Crystal  Symmetry  Case  Functional  Remark  Result  lab value
Al5InAs4P2  P3m1  -  DFT-PBEsol  -  computed smallest direct gap 1.597 eV  -
GeSiO4  Cmmm  -  B1WC  -  computed smallest direct gap 5.061 eV  -
Cu6SrF8  R-3  -  HSEsol  -  computed smallest direct gap 1.882 eV  -
TiSiC2  P6_3mc  -  B3LYP  -  computed smallest direct gap 2.115 eV  -
C14H8Se2  P2_1/c  -  HSE06+D3(BJ)  -  computed smallest direct gap 3.141 eV  -
InAgMgTe3  Cm  at the lattice parameters of MgAgGaTe3  GW (G0W0@r2SCAN)  -  computed smallest direct gap 1.555 eV  -
TiMg8Si3S16  Pm  -  GW (G0W0@r2SCAN)  -  computed smallest direct gap 4.197 eV  -
C11H7N  P2_1  -  HSE06+D3(BJ)  -  computed smallest direct gap 3.457 eV; hole mass (harmonic mean over directions) 2.536 m_e  -
Nb2Mg3S8  C2/m  -  TPSS  -  computed smallest direct gap 1.911 eV  -
Pt2SnHfS8  P2/m  -  r2SCANh  -  computed smallest direct gap 1.716 eV  -
HfPbLa2O6  R3  at the lattice parameters of La2PbTiO6  r2SCANh  -  computed smallest direct gap 4.311 eV; median energy of the optical transitions 8.686 eV  -
fcc Kr  Fm-3m  -  sX-LDA  -  computed smallest direct gap 8.140 eV  band gap = 11.59 eV
PtTl2F6  P-3m1  -1.5% uniaxial strain along [1-100]  BLYP  -  computed smallest direct gap 2.304 eV  -
AgGaKFrCl6  F-43m  at the lattice parameters of FrKScAgCl6  DFT-r2SCAN  -  computed smallest direct gap 1.565 eV  -
ScY3O6  R-3  biaxially strained by +2.25% in the (10-10) plane  DFT-PBEsol  -  computed smallest direct gap 4.316 eV  -
γ-Ta2Ba4O9  P6_3/m  uniaxial strain ∥ [1-100]: +2.4%  B1WC  -  computed smallest direct gap 5.511 eV  -
TeAsI  P3m1  -  SCAN  -  computed smallest direct gap 1.238 eV  -
NaLuSe2  R-3m  on the lattice of NaGdSe2  HSEsol  -  computed smallest direct gap 3.731 eV  -
BiTiBaNaO6  F-43m  biaxially strained by +1% in the (001) plane  DFT-HSE06  doubtful: two programs disagree under PBEsol  computed smallest direct gap 2.224 eV  -
rock salt indium nitride  Fm-3m  biaxially strained by -0.8% in the (001) plane  DFT (LDA)  doubtful: the gap is so narrow that the bands may be crossed or inverted  computed smallest direct gap 0.914 eV  unstrained InN (wurtzite, P63mc): band gap = 0.7 eV (298 K, approximate)
HgMg3SSe3  Pm  -  DFT-PBEsol  -  computed smallest direct gap 1.259 eV  -
La2GeCl2  R-3m  biaxially strained by +2.4% in the (0001) plane  B3PW91  -  computed smallest direct gap 1.596 eV  -
AlIn4P4As  R3m  biaxially strained by -1% in the (11-20) plane  DFT-HSE06  -  computed smallest direct gap 1.405 eV; energy relative to the unstrained cell 2.266 meV/atom; mean in-plane stress, positive in tension -1.444 GPa  -
AgCl3  R-3m  -  DFT-PBEsol  -  computed smallest direct gap 0.491 eV  -